Task: estimate the r2SCAN result for ordered In₀.₅Ga₁.₅O₃ in Cm.
Answer: volume 11.4 Å³/atom

Q: What does OFR2 give for Ga₄Sn intermetallic in C2/m?
A: The energy of formation is 0.08 eV/atom.

When TaNO (P21/c) is measured, the volume is 10.76 Å³/atom (diffraction).
Task: estimate the LDA result for beta-TaNO.
Answer: volume 10.3 Å³/atom

Q: What does HSE06 give for TiW2CN2 in Amm2?
A: The density of states within about 0.2 eV of the Fermi level is 0.027 states/eV per atom.

Q: What does r2SCAN give for HfVO₄ (hafnium vanadium oxide) in I4₁md?
A: The density is 7.269 g/cm³, the mean distance to the nearest neighbour is 1.936 Å, the lattice constant a is 6.636 Å, the lattice constant c is 6.088 Å, the mean distance from V to its 6 nearest neighbours is 1.949 Å and the mean distance from Hf to its 6 nearest neighbours is 2.069 Å.

Q: What does HSE06 give for SrMg₂PtPb intermetallic in I4mm?
A: The elastic constant C33 is 70.70 GPa, the elastic constant C44 is 15.66 GPa, the Poisson's ratio (Hill average) is 0.377, the longitudinal speed of sound in a polycrystal is 3.113 km/s, the transverse speed of sound in a polycrystal is 1.385 km/s and the elastic Debye temperature is 158.1 K.

Task: estimate the r2SCAN result for CaRuAl₂ intermetallic in P4/mmm.
Answer: density of states within about 0.2 eV of the Fermi level 0.334 states/eV per atom, mean Fermi velocity 4.938 10⁵ m/s, Drude plasma energy (mean over directions) 3.920 eV, Drude plasma energy (in the basal plane) 4.147 eV, Drude plasma energy (along c) 3.419 eV and resistivity times mean free path, ρλ (mean over directions) 18.26 10⁻¹⁶ Ω m²

In the lab, unstrained Cu2ZnSnS4 (I-4) shows a highest zone-centre phonon of 352 cm⁻¹ (single crystal, polarised Raman scattering).
Q: What does N12 give for stannite-type copper zinc tin sulfide (+2.25% uniaxial strain along [100]) (remark: without LO-TO splitting)?
A: The top optical phonon is 347 cm-1.

Task: estimate the BLYP result for Sr₂Ag intermetallic in I4/mmm.
Answer: volume 37.8 Å³/atom

Q: What does HSE06 give for ScZr₂N (scandium zirconium nitride) in Cmmm?
A: The lowest optical phonon at the zone centre (negative if imaginary) is 153.1 cm⁻¹.

Q: What does r2SCAN give for magnesium boron nitride in P4/mmm (started as Pmmm)?
A: The energy of formation is -0.99 eV/atom.

Q: What does rVV10 give for Ti₂SnS₅Se in P3m1?
A: The elastic constant C33 is 41.23 GPa, the elastic constant C44 is 9.85 GPa and the Poisson's ratio (Hill average) is 0.256.

Task: estimate the GFN1-xTB (tight binding) result for Pb₃GeSe₄ in R3̄m.
Answer: elastic constant C44 96.80 GPa, Poisson's ratio (Hill average) 0.304, longitudinal speed of sound in a polycrystal 4.251 km/s, transverse speed of sound in a polycrystal 2.258 km/s and elastic Debye temperature 259.6 K

Q: What does r2SCAN give for Ba₂CuAl intermetallic in R3m?
A: The resistivity times mean free path, ρλ (in the basal plane) is 35.70 10⁻¹⁶ Ω m² and the resistivity times mean free path, ρλ (along c) is 81.36 10⁻¹⁶ Ω m².

Task: estimate the r2SCAN result for Cd2HgZnSe4 in R3m.
Answer: mean electron mass 0.06 m_e

Q: What does PBEsol give for TaW2Mo in Immm (at 16 GPa) (remark: without LO-TO splitting)?
A: The top optical phonon is 275 cm-1.

Q: What does MACE-MPA-0 (machine-learned potential) give for TcAgF₆ (technetium silver fluoride) in R3̄?
A: The volume is 17.2 Å³/atom.

Task: estimate the TASK result for LiTiNO in P6̄m2 (remark: doubtful).
Answer: mean electron mass 0.70 m_e

Task: estimate the r2SCAN+rVV10 result for Mg₄CuAg₃Al₄ intermetallic in P2/m.
Answer: density of states within about 0.4 eV of the Fermi level 0.239 states/eV per atom and energy of mixing from MgCuAl and MgAgAl in the Imma structure 4.931 meV/atom

Task: estimate the r2SCAN result for ZrRuAu2 in P4/mmm.
Answer: resistivity times mean free path, ρλ (in the basal plane) 43.41 10⁻¹⁶ Ω m² and resistivity times mean free path, ρλ (along c) 49.60 10⁻¹⁶ Ω m²

Task: estimate the HSE06+D3 result for sulfur(IV) oxide in P2₁.
Answer: theoretical band gap 4.42 eV

Task: estimate the PBEsol result for CdGaAsSe in R3m.
Answer: shear modulus (Hill average) 26.71 GPa, Young's modulus (Hill average) 69.78 GPa, elastic constant C11 96.95 GPa, elastic constant C12 38.53 GPa, elastic constant C13 37.69 GPa and elastic constant C33 119.9 GPa

Task: estimate the rVV10 result for Al₂B (aluminum boride) in P3̄m1 (on the lattice of Al2C) (remark: without LO-TO splitting).
Answer: top optical phonon 620 cm-1

Task: estimate the PBEsol result for Rh3In in P63/mmc.
Answer: energy of formation -0.14 eV/atom

Task: estimate the HSE12s result for HfSc₂Mn₃Ge₃ (hafnium scandium manganese germanide) in Amm2.
Answer: density of states within about 0.4 eV of the Fermi level 0.332 states/eV per atom, spin polarisation near the Fermi level -65.04 %, largest spin moment on one atom 4.306 μB and energy of mixing from ScMnGe and HfMnGe in the P-62m structure 1.472 meV/atom

Task: estimate the GFN1-xTB (tight binding) result for InAl4PAs4 in R3m (+1.5% uniaxial strain along [0001]).
Answer: volume 22.7 Å³/atom

Q: What does HSE06 give for PdCu intermetallic in P4/mmm (on the lattice of AuCu)?
A: The density of states within about 0.2 eV of the Fermi level is 0.331 states/eV per atom and the mean Fermi velocity is 8.992 10⁵ m/s.

Q: What does PBEsol give for SrAgZnSi₂ (strontium silver zinc silicide) in I4̄m2?
A: The lowest optical phonon at the zone centre (negative if imaginary) is 82.55 cm⁻¹, the resistivity from phonons at 300 K (in the basal plane) is 12.91 μΩ cm, the resistivity from phonons at 300 K (along c) is 16.04 μΩ cm, the electron-phonon coupling constant λ is 0.287 and the electrons' mean free path at 300 K is 14.58 nm.

Q: What does r2SCAN give for In₅Ga₂N₅As₂ in R3m (at 3 GPa)?
A: The lattice constant a is 3.602 Å, the lattice constant c is 63.36 Å, the density is 6.532 g/cm³, the mean distance to the nearest neighbour is 2.126 Å and the mean distance from the N site to its 4 nearest neighbours is 2.146 Å.

Q: What does HSE06 give for GaBNSb in P3m1 (+2.4% biaxial strain in the (0001) plane)?
A: The density of states within about 0.2 eV of the Fermi level is 0.094 states/eV per atom.

Task: estimate the PBEsol result for barium indate in Ima2 (+2% biaxial strain in the (001) plane, other dimensions held).
Answer: energy relative to the unstrained cell 9.548 meV/atom and mean in-plane stress, positive in tension 4.339 GPa

Task: estimate the LDA result for Pt2Mo-type VNi₂ (-2.4% biaxial strain in the (001) plane, other dimensions held).
Answer: density of states within about 0.2 eV of the Fermi level 0.782 states/eV per atom and mean Fermi velocity 3.735 10⁵ m/s